Simulation summary

We ran SevenNet-l3i5 (machine-learned potential) on monoclinic HfZrPbSrO6 (space group #6) and found that its formation energy is -2.89 eV per atom.

When hexagonal In2Cu3Li (space group #187) is calculated with MACE-MPA-0 (machine-learned potential), the formation energy is 0.06 eV per atom.

We ran optB88-vdW on In3P2Sb (space group Imm2) and found that its formation energy is -0.15 eV per atom.

We ran PET-OMAD-S+D3(BJ) (machine-learned potential) on hexagonal GaInS2 (space group #187) and found that its formation energy is -0.64 eV per atom.

When KInClBr (space group Amm2) is calculated with PET-OMAD-S (machine-learned potential) (remark: doubtful: it includes the strain energy of another functional's geometry), the formation energy is -1.29 eV per atom.

We ran LDA on rhombohedral Sn2Ag3Co3 (space group #160) and found that its formation energy is 0.24 eV per atom.

When hexagonal AlLiO2 (space group #194) is calculated with SevenNet-0 (machine-learned potential), the formation energy is -2.55 eV per atom. In experiments on AlLiO2 (P41212), the formation enthalpy is -1190 kJ/mol (298 K, Kubaschewski's thermochemical tables).

We ran r2SCAN on rhombohedral Zn2Pb2SeTe3 (space group #160) (remark: doubtful: it includes the strain energy of another functional's geometry) and found that its formation energy is -0.44 eV per atom.

When trigonal Ga4InBN6 (space group #156) is calculated with r2SCAN (remark: doubtful: it includes the strain energy of another functional's geometry), the formation energy is -0.36 eV per atom.

We ran PBEsol on cubic ZrBaO3 (input structure: Amm2 (No. 38)) and found that its formation energy is -3.40 eV per atom. When it is measured, the formation enthalpy is -423.2 kcal/mol (298 K).

We ran r2SCAN on LiCu2 (space group I4/mmm) (remark: doubtful: it includes the strain energy of another functional's geometry) and found that its formation energy is 0.07 eV per atom.

When tetragonal Ga3PAs2 (space group #119) is calculated with LDA, the formation energy is -0.35 eV per atom.

We ran PET-OMat-S (machine-learned potential) on cubic GaAuCu2 (space group #225) and found that its formation energy is -0.08 eV per atom.

When CdAl2O4 (space group R3m) is calculated with PBEsol, the formation energy is -2.48 eV per atom. When CdAl2O4 (cubic) is measured, the formation enthalpy is -1916.9 kJ/mol (298 K).

We ran PBEsol on trigonal CdF2 (space group #152) and found that its formation energy is -1.98 eV per atom. Experiment gives CdF2 (C1 (fluorite), Fm-3m) a formation enthalpy of -700.4 kJ/mol (298.15 K).

When orthorhombic Pb5Cd3O8 (space group #44) is calculated with PBE (remark: doubtful: it includes the strain energy of another functional's geometry), the formation energy is -0.94 eV per atom.

We ran PBEsol on rhombohedral HfTiCN (space group #160) and found that its formation energy is -1.48 eV per atom.

We ran PBEsol on InS (space group Pnma) and found that its formation energy is -0.45 eV per atom. In experiments on InS (Pnnm), the formation enthalpy is -138 kJ/mol.

When TaLiS2 (space group P63/mmc) is calculated with PBEsol (remark: doubtful: it includes the strain energy of another functional's geometry), the formation energy is -1.12 eV per atom.

We ran PBE+U on hexagonal Ga3RuGd2 (space group #194) and found that its formation energy is -0.59 eV per atom.

We ran LDA on orthorhombic PbS (space group #63) and found that its formation energy is -0.59 eV per atom. Experiment gives PbS (Fm-3m) a formation enthalpy of -100.4 kJ/mol, or -0.5203 eV/atom (298 K).

We ran PET-MAD-S 1.6 (machine-learned potential) on rhombohedral Ca6PAs3 (space group #166) and found that its formation energy is -1.09 eV per atom.

When monoclinic Sc2Sb2SeTe5 (space group #8) is calculated with PBE+D3(BJ), the formation energy is -0.69 eV per atom.

When hexagonal NbVC2 (space group #187) is calculated with PBE, the formation energy is -0.43 eV per atom.